Calculated properties

SnV3O8 [P1] by r²SCAN+U => volume 10.3 Å³/atom
Ac2ONI [I-4m2] by r²SCAN+rVV10 => volume 26.4 Å³/atom
Ba2Ag5Al4Ge [Amm2] by DFT-r2SCAN => volume 22.2 Å³/atom
Rb3Tl3PtO8 [R-3m] by DFT-r2SCAN => volume 17.2 Å³/atom
BaMg3Sn2 [C2/m] by DFT-r2SCAN => volume 28.9 Å³/atom
BiCmI6 [C2] by r²SCAN+rVV10 => volume 43.7 Å³/atom
TiTe [P63/mmc] by DFT-r2SCAN => volume 23.2 Å³/atom; vs experiment: volume 20.34 Å³/atom (diffraction)
CaLa2YTe4 [P2/m] by r²SCAN+rVV10 => volume 31.9 Å³/atom
CaAgSb [Pnma] by DFT-r2SCAN => volume 25.0 Å³/atom; vs experiment: volume 24.75 Å³/atom (diffraction)
Tl2BaZnF6 [R-3] by DFT-r2SCAN => volume 18.1 Å³/atom
RaMn2As2 [I4/mmm] by r²SCAN+rVV10 => volume 23.9 Å³/atom
RhInGa [Pnma] by DFT-r2SCAN => volume 16.9 Å³/atom
Ce2HS2F [P-6m2] by DFT-r2SCAN => volume 18.3 Å³/atom
Y2NiCu3Ga4 [P-4m2] by DFT-r2SCAN => volume 16.6 Å³/atom
Gd5As2O10F [P1] by DFT-r2SCAN => volume 15.0 Å³/atom
HfZr2Pt9 [P4/mmm] by DFT-r2SCAN => volume 16.2 Å³/atom
Ba2Pt4Sn3As [P-4m2] by DFT-r2SCAN => volume 23.6 Å³/atom
HfAgZn [P4/nmm] by DFT-r2SCAN => volume 17.8 Å³/atom
CaScMgIn [F-43m] by DFT-r2SCAN => volume 25.3 Å³/atom
TaW4 [I4/m] by DFT-r2SCAN => volume 16.2 Å³/atom
BaRuSi [P4/nmm] by DFT-r2SCAN => volume 29.8 Å³/atom
ScHfRu2 [Fm-3m] by DFT-r2SCAN => volume 16.5 Å³/atom
SrMgAg [Pnma] by DFT-r2SCAN => volume 27.8 Å³/atom
Sr2Co12P7 [P-6] by DFT-r2SCAN => volume 12.3 Å³/atom